Computed values

[a study of an altermagnet's splitting in HSE06 (with r2SCAN's k-mesh correction)] CoLi2S2 in No. 24: HSE06-calculated average altermagnetic (AM) splitting of opposite-spin bands = 0.041 eV
[DFT (r2SCAN)] Ca2ZnGe2O7 in P-421m: magnetic moment = 0.0 μB/atom
[r2SCAN+rVV10] GeSbI2 in No. 156: mean atomic volume = 35 Å3/atom
[DFT (r2SCAN)] ZnK2SiTe4 in No. 121: magnetic moment = 0.0 μB/atom
[r2SCAN+rVV10] CuK2O2 in No. 71: largest local moment = 0.58 μB, saturation magnetization = 0.00 T, energy advantage of parallel spin alignment over the best alternative arrangement = -9.6 meV per magnetic atom
[hybrid DFT (HSE06)] HgPbAg4O4 in No. 5: theoretical bandgap energy = 1.6 eV
[r2SCAN, of the electrons alone, at long wavelengths] AuI2Br in No. 2: optical index n = 3.429, birefringence = 2.525
[r2SCAN+rVV10] Yb2Ca2Sb2O in No. 139: mass per unit volume = 6.54 g/cm3, energy above the lowest-energy combination of other phases = -13 meV per atom, atomisation energy per atom = 4.35 eV/atom, electronic density of states at the Fermi level N(EF) = 0.10 per eV per atom
[DFT (r2SCAN)] MoN (molybdenum mononitride) in No. 187: compression modulus = 369 GPa; vs experiment: MoN (P63mc): bulk modulus = 360 GPa (polycrystal, ultrasonic velocities)
[DFT (r2SCAN)] MnCrAsO6 in P312: mass per unit volume = 5.47 g/cm3, atomisation energy per atom = 4.81 eV/atom
[DFT (r2SCAN)] BeBO2F in No. 33: ion-clamped dielectric constant (r²SCAN) = 2.42
[r2SCAN+D4] C3H2N2Cl12 in No. 5: mass per unit volume = 1.93 g/cm3, energy above the lowest-energy combination of other phases = 126 meV per atom
[DFT (PBE)] IrLa in No. 225: magnetic moment = 0.0 μB/atom
[DFT (PBE)] Rb2CuAlCl6 in C2: mass per unit volume = 2.13 g/cm3, energy above the lowest-energy combination of other phases = 0 meV per atom, atomisation energy per atom = 3.30 eV/atom
[r2SCAN+U] UCeO4 in No. 166: formation energy per atom = -3.8 eV/atom
[DFT (PBEsol)] Ag2BaGeS4 in No. 121: isochoric thermal pressure coefficient γV at 300 K calculated with PBEsol = 1.64 MPa/K
[DFT (r2SCAN)] Zn3Mn in No. 194: magnetic moment = 0.9 μB/atom
[DFT (r2SCAN)] LiNbO3-type ULiO3: largest local moment = 0.92 μB, saturation magnetization = 0.00 T, energy advantage of parallel spin alignment over the best alternative arrangement = -7 meV per magnetic atom
[DFT (PBE)] FeF2 (iron difluoride) in No. 8: largest local moment = 3.46 μB, saturation magnetization = 0.00 T, energy advantage of parallel spin alignment over the best alternative arrangement = -3 meV per magnetic atom; vs experiment: FeF2 (amorphous): saturation moment per atom = 1.3 μB (film, approximate; saturated at high field, below 21 K, magnetization); FeF2 (rutile, P42/mnm): ordered moment = 3.93 μB (single crystal, for Fe, high-energy nonresonant magnetic x-ray diffraction)
[r2SCAN+U] Ag6V2F9 in P1: magnetic moment = 0.2 μB/atom
[DFT (r2SCAN)] PtPdSi in No. 189: reaction exothermicity with solid sulfur = 0.63 eV/atom
[DFT (r2SCAN)] RhZr3O in No. 63: mean atomic volume = 17 Å3/atom
[DFT (r2SCAN)] elpasolite Cs2NaScF6 in Fm-3m, no spin: mean atomic volume = 17 Å3/atom
[HSEsol] Rb2CuAuBr6 in C2/m: theoretical bandgap energy = 1.3 eV
[DFT (r2SCAN)] AcI3 (actinium(III) iodide) in No. 176: magnetic moment = 0.0 μB/atom
[hybrid DFT (HSE06)] CsGeBr2F in Cm: theoretical bandgap energy = 2.9 eV
[r2SCAN+U] Tl3CrO4 in Fmm2: magnetic moment = 0.1 μB/atom
[DFT (PBE)] Ir5VScB3 in No. 65: mean atomic volume = 13 Å3/atom
[r2SCAN+U] Cr4La4O11 in No. 6: largest local moment = 2.62 μB, saturation magnetization = 0.00 T, energy advantage of parallel spin alignment over the best alternative arrangement = -146 meV per magnetic atom
[r2SCAN+rVV10] Mg5(OH)10·18H2O in No. 1: mean atomic volume = 8 Å3/atom
[DFT (r2SCAN)] Os9Hf3Sc4 in No. 221: mean atomic volume = 16 Å3/atom
[r2SCAN+U] VNbSr2O6 in No. 87: largest local moment = 1.44 μB, saturation magnetization = 0.00 T, energy advantage of parallel spin alignment over the best alternative arrangement = -44 meV per magnetic atom